Computed values

ZnRu2V (space group P4/mmm) (at a pressure of 8 GPa) was studied in r²SCAN, where its average DOS within approximately ±0.2 eV of the Fermi level equals 0.615 states/eV per atom and its mean Fermi velocity ⟨vF⟩ equals 3.817 10⁵ m/s. Pt2Te3S (space group P-3m1) was studied in HSE06+D3(BJ), where its formation energy from the elements equals -0.4 eV atom⁻¹. Within PET-OMAD-S (machine-learned potential), Mo2Si (space group I4/mcm) (+3.6% [100]/[001] shear strain) (remark: without LO-TO splitting) is found to have a highest-frequency Γ mode without LO–TO splitting of 480 cm^-1. Within PBEsol, PbSnMg2S2Se2 (space group Cm) (under uniaxial strain of +1% in the [001] direction) (remark: without LO-TO splitting) is found to have a highest-frequency Γ mode without LO–TO splitting of 257 cm^-1. Ga5As4Sb (space group Imm2) was studied in r²SCAN, where its frequency of the lowest Γ-point optical mode (negative values denote imaginary frequencies) equals 57.73 cm^-1. Within r²SCAN, Cu4AgZr (space group F-43m) is found to have an average volume per atom of 14 Å³/atom. Within r²SCAN, Li2Be2PBi (space group P4mm) is found to have an average volume per atom of 16 Å³/atom. Ag2Ni3La (space group Cmmm) was studied in r2SCAN+rVV10, where its average DOS within approximately ±0.2 eV of the Fermi level equals 0.593 states/eV per atom. rutile SnO2 ((110)-plane biaxial strain: -1%) was studied in PET-OMat-S+D3(BJ) (machine-learned potential), where its isotropic average of the lattice thermal conductivity tensor at 300 K equals 40.39 W m-1 K-1, its lattice thermal conductivity perpendicular to the c axis at 300 K equals 33.41 W m-1 K-1, its phonon thermal conductivity along the c-axis at 300 K equals 54.36 W m-1 K-1 and its isotropic average of the lattice thermal conductivity tensor at 300 K in the absence of isotopic disorder equals 42.74 W m-1 K-1. When unstrained SnO2 (P42/mnm) is measured, the thermal conductivity is 30.3 W/(m K) (ceramic, 311 K, 98% SnO2, bulk density 6.62 g/cm3) and the thermal conductivity is 98 W/(m K) (along c, 300 K). When unstrained SnO2 (rutile, P42/mnm) is measured, the thermal conductivity is 55 W/(m K) (in the basal plane). ScGaAlN3 (space group Imm2) (+0.75% uniaxial strain along [010]) was studied in PBEsol, where its average volume per atom equals 10 Å³/atom. Within PET-OMAD-S (machine-learned potential), ordered Ga0.4Al0.6As (space group C2) is found to have a modulus of rigidity (Hill average) of 36.68 GPa, a Young's modulus (Voigt–Reuss–Hill average) of 92.75 GPa, a polycrystalline Poisson's ratio ν (Hill average) of 0.265, a Vickers hardness predicted by an empirical model of 5.538 GPa, a longitudinal wave velocity of the polycrystalline aggregate of 5.147 km s⁻¹ and an aggregate shear-wave velocity VS of 2.913 km s⁻¹. Within PET-MAD-S 1.6+D3(BJ) (machine-learned potential), Cu3InY2O6 (space group C2/m) (at a pressure of 12 GPa) is found to have an average volume per atom of 13 Å³/atom. Within rev-vdW-DF2, ZrKCsF6 (space group P312) is found to have an average volume per atom of 23 Å³/atom. Al3Ga2O8 (space group C2/m) ((010)-plane biaxial strain: -1%) was studied in PBEsol, where its frequency of the lowest Γ-point optical mode (negative values denote imaginary frequencies) equals 154.7 cm^-1. ordered Hf0.5Ti0.5O3 (space group Pm) was studied in r2SCAN+D3(BJ), where its calculated VBM–CBM gap equals 2.5 eV. Within HSE06, MgGa2S2Te2 (space group C2) is found to have an average volume per atom of 27 Å³/atom. Within optB88-vdW, SnMnBa (space group P4/nmm) (remark: doubtful: it includes the strain energy of another functional's geometry) is found to have a formation energy from the elements of -0.3 eV atom⁻¹. Within SevenNet-0 (machine-learned potential), Au2AgIn (space group I-4m2) is found to have a formation energy from the elements of -0.1 eV atom⁻¹. Within HISS, Sn5GeAs6 (space group Cm) is found to have a calculated VBM–CBM gap of 0.8 eV. ZnCd5Te2S2Se2 (space group Cm) was studied in mBEEF (remark: doubtful: it includes the strain energy of another functional's geometry), where its formation energy from the elements equals -0.6 eV atom⁻¹. In6Ni2CuPd3 (space group R-3) was studied in OFR2, where its formation energy from the elements equals -0.3 eV atom⁻¹. NbIr (space group P4/mmm) was studied in PBEsol, where its frequency of the lowest Γ-point optical mode (negative values denote imaginary frequencies) equals 150.6 cm^-1. Within HSE06+D3(BJ), Te2O3F2 (space group P-1) is found to have a calculated VBM–CBM gap of 4.8 eV. MoBr3 (space group C2/m) (on the lattice of MoCl3) was studied in LC-ωPBE, where its magnetization M equals 0.0 μB per atom.